crystal  symmetry  system  method  remark  result  expt.
Cu3GeO4  C2/m, monoclinic  temperature: 300  r²SCAN  without scattering by spins  r2SCAN Boltzmann-transport lattice thermal conductivity κl along the best-conducting direction at 300 K 34.96 W m⁻¹ K⁻¹; isotropic average of the lattice thermal conductivity tensor at 300 K without isotopic disorder (phonon Boltzmann equation, r2SCAN meta-GGA) 26.18 W m⁻¹ K⁻¹; lattice contribution to the thermal conductivity along a at 300 K (Boltzmann transport, r2SCAN functional) 34.49 W m⁻¹ K⁻¹; κL along b at 300 K (r2SCAN, phonon BTE) 29.17 W m⁻¹ K⁻¹; r2SCAN BTE lattice thermal conductivity along c at 300 K 12.75 W m⁻¹ K⁻¹  -
CuIn7Se10  P1, triclinic  temperature: 300  r²SCAN  -  r2SCAN Boltzmann-transport lattice thermal conductivity κl along the best-conducting direction at 300 K 1.77 W m⁻¹ K⁻¹; isotropic average of the lattice thermal conductivity tensor at 300 K without isotopic disorder (phonon Boltzmann equation, r2SCAN meta-GGA) 1.48 W m⁻¹ K⁻¹; four-phonon scattering rate of heat-carrying phonons normalized to their total rate at 300 K (Boltzmann equation, r2SCAN functional) 14.0 %; Λ50 at 300 K (phonon BTE, r2SCAN) 85.6 nm; lattice contribution to the thermal conductivity along a at 300 K (Boltzmann transport, r2SCAN functional) 1.65 W m⁻¹ K⁻¹; κL along b at 300 K (r2SCAN, phonon BTE) 1.29 W m⁻¹ K⁻¹  -
AgMg2AlSe4  I-42m, tetragonal  -  r2SCAN+rVV10  -  r2SCAN Boltzmann-transport lattice thermal conductivity κl along the best-conducting direction at 300 K 2.66 W m⁻¹ K⁻¹  -
FeAl3N4  P6_3mc, hexagonal  temperature: 300  r²SCAN  without scattering by spins  r2SCAN Boltzmann-transport lattice thermal conductivity κl along the best-conducting direction at 300 K 121.09 W m⁻¹ K⁻¹; isotropic average of the lattice thermal conductivity tensor at 300 K without isotopic disorder (phonon Boltzmann equation, r2SCAN meta-GGA) 120.07 W m⁻¹ K⁻¹; lattice contribution to the thermal conductivity along a at 300 K (Boltzmann transport, r2SCAN functional) 117.01 W m⁻¹ K⁻¹; κL along b at 300 K (r2SCAN, phonon BTE) 117.01 W m⁻¹ K⁻¹; r2SCAN BTE lattice thermal conductivity along c at 300 K 121.09 W m⁻¹ K⁻¹  -
RbSnBi  C222_1, orthorhombic  temperature: 300  r²SCAN  -  r2SCAN Boltzmann-transport lattice thermal conductivity κl along the best-conducting direction at 300 K 0.28 W m⁻¹ K⁻¹; isotropic average of the lattice thermal conductivity tensor at 300 K without isotopic disorder (phonon Boltzmann equation, r2SCAN meta-GGA) 0.27 W m⁻¹ K⁻¹; four-phonon scattering rate of heat-carrying phonons normalized to their total rate at 300 K (Boltzmann equation, r2SCAN functional) 12.0 %; Λ50 at 300 K (phonon BTE, r2SCAN) 16.2 nm; lattice contribution to the thermal conductivity along a at 300 K (Boltzmann transport, r2SCAN functional) 0.27 W m⁻¹ K⁻¹; κL along b at 300 K (r2SCAN, phonon BTE) 0.28 W m⁻¹ K⁻¹  -
ZnAl2SiN4  I-4, tetragonal  temperature: 300, grain: 20  r²SCAN  -  r2SCAN Boltzmann-transport lattice thermal conductivity κl along the best-conducting direction at 300 K 72.85 W m⁻¹ K⁻¹; isotropic average of the lattice thermal conductivity tensor at 300 K without isotopic disorder (phonon Boltzmann equation, r2SCAN meta-GGA) 75.52 W m⁻¹ K⁻¹; four-phonon scattering rate of heat-carrying phonons normalized to their total rate at 300 K (Boltzmann equation, r2SCAN functional) 2.0 %; Λ50 at 300 K (phonon BTE, r2SCAN) 380.1 nm; lattice contribution to the thermal conductivity along a at 300 K (Boltzmann transport, r2SCAN functional) 69.59 W m⁻¹ K⁻¹; κL along b at 300 K (r2SCAN, phonon BTE) 69.59 W m⁻¹ K⁻¹  -
Ge3SiTe6  P1, triclinic  -  r2SCAN+rVV10  -  r2SCAN Boltzmann-transport lattice thermal conductivity κl along the best-conducting direction at 300 K 0.85 W m⁻¹ K⁻¹  -
AgGaSi2As4  Pc, monoclinic  temperature: 300, grain: 50  r²SCAN  -  r2SCAN Boltzmann-transport lattice thermal conductivity κl along the best-conducting direction at 300 K 8.27 W m⁻¹ K⁻¹; isotropic average of the lattice thermal conductivity tensor at 300 K without isotopic disorder (phonon Boltzmann equation, r2SCAN meta-GGA) 7.86 W m⁻¹ K⁻¹; four-phonon scattering rate of heat-carrying phonons normalized to their total rate at 300 K (Boltzmann equation, r2SCAN functional) 12.4 %; Λ50 at 300 K (phonon BTE, r2SCAN) 259.2 nm; lattice contribution to the thermal conductivity along a at 300 K (Boltzmann transport, r2SCAN functional) 8.22 W m⁻¹ K⁻¹; κL along b at 300 K (r2SCAN, phonon BTE) 7.54 W m⁻¹ K⁻¹  -
MgAl2SiP4  Pmn2_1, orthorhombic  -  r2SCAN+rVV10  -  r2SCAN Boltzmann-transport lattice thermal conductivity κl along the best-conducting direction at 300 K 34.81 W m⁻¹ K⁻¹  -
Hg4Ga2Te6IBr  P1  temperature: 300  r2SCAN+rVV10  -  r2SCAN Boltzmann-transport lattice thermal conductivity κl along the best-conducting direction at 300 K 0.57 W m⁻¹ K⁻¹; isotropic average of the lattice thermal conductivity tensor at 300 K without isotopic disorder (phonon Boltzmann equation, r2SCAN meta-GGA) 0.47 W m⁻¹ K⁻¹; four-phonon scattering rate of heat-carrying phonons normalized to their total rate at 300 K (Boltzmann equation, r2SCAN functional) 19.3 %; Λ50 at 300 K (phonon BTE, r2SCAN) 31.1 nm; lattice contribution to the thermal conductivity along a at 300 K (Boltzmann transport, r2SCAN functional) 0.49 W m⁻¹ K⁻¹; κL along b at 300 K (r2SCAN, phonon BTE) 0.42 W m⁻¹ K⁻¹  -
calcite-type ScBO3  -  temperature: 300, grain: 20  r²SCAN  -  r2SCAN Boltzmann-transport lattice thermal conductivity κl along the best-conducting direction at 300 K 18.34 W m⁻¹ K⁻¹; isotropic average of the lattice thermal conductivity tensor at 300 K without isotopic disorder (phonon Boltzmann equation, r2SCAN meta-GGA) 18.13 W m⁻¹ K⁻¹; four-phonon scattering rate of heat-carrying phonons normalized to their total rate at 300 K (Boltzmann equation, r2SCAN functional) 5.0 %; Λ50 at 300 K (phonon BTE, r2SCAN) 33.1 nm; lattice contribution to the thermal conductivity along a at 300 K (Boltzmann transport, r2SCAN functional) 18.34 W m⁻¹ K⁻¹; κL along b at 300 K (r2SCAN, phonon BTE) 18.34 W m⁻¹ K⁻¹  thermal conductivity = 23 W/(m K) (along c, 300 K, absolute steady-state longitudinal heat flow)
monoclinic HfO2  -  -  r²SCAN  -  r2SCAN Boltzmann-transport lattice thermal conductivity κl along the best-conducting direction at 300 K 13.83 W m⁻¹ K⁻¹  -